NaLuS2 (sodium lutetium sulfide) (R-3m, #166), at 600 K
functional: r²SCAN
50% thermal conductivity accumulation frequency at 100 nm grain size: 75 cm^-1
90% thermal conductivity accumulation frequency at 100 nm grain size: 154 cm^-1

cubic antiperovskite Mg3SbN
functional: r²SCAN
root-mean-square displacement of Mg along one axis at 298 K: 0.092 Å
root-mean-square displacement of Sb along one axis at 298 K: 0.074 Å
root-mean-square displacement of N along one axis at 298 K: 0.074 Å

Ga2 O5 P1 (P-1, #2)
functional: r²SCAN
mean on-site force constant Φii of Ga: 253 N/m
mean on-site force constant Φii of P: 1008 N/m
mean on-site force constant Φii of O: 336 N/m

C (carbon) (R-3m, #166), electrons
functional: HSE06 + spin-orbit coupling
Seebeck coefficient S at room temperature and doping concentration 1e+18 cm⁻³: -6 μV K⁻¹
Seebeck coefficient S at room temperature and doping concentration 1e+19 cm⁻³: -17 μV K⁻¹
Seebeck coefficient S at room temperature and doping concentration 1e+20 cm⁻³: -47 μV K⁻¹

Al2 Ba1 Te4 (P4/nbm, #125), at 300 K
functional: r2SCAN+rVV10
50% thermal conductivity accumulation frequency at 100 nm grain size: 44 cm^-1
90% thermal conductivity accumulation frequency at 100 nm grain size: 306 cm^-1

LiCdBO3 (lithium cadmium borate) (P-6, #174)
functional: r²SCAN
V/N: 10.8 A^3/atom
experimental value: volume = 10.83 Å³/atom (diffraction)

Br1 F6 O2 Sb1 (P2/c, #13)
functional: r2SCAN+rVV10
first moment of the normalized antimony partial phonon density of states: 242 cm^-1
first moment of the normalized bromine partial phonon density of states: 220 cm^-1
first moment of the normalized oxygen partial phonon density of states: 399 cm^-1
first moment of the normalized fluorine partial phonon density of states: 308 cm^-1

In1 Mn1 S4 Zn1 (Imma, #74), at 600 K
functional: r²SCAN
remark: metallic, and in good metals electrons carry most of the heat; the lattice part leaves out scattering by electrons, so may be too high
lattice contribution to the thermal conductivity along a within one grain of size 100 nm: 1.7 W/mK
intragranular κ_lat along the b axis (grain size 100 nm): 1.7 W/mK
lattice thermal conductivity along the c axis within a single 100 nm grain: 1.6 W/mK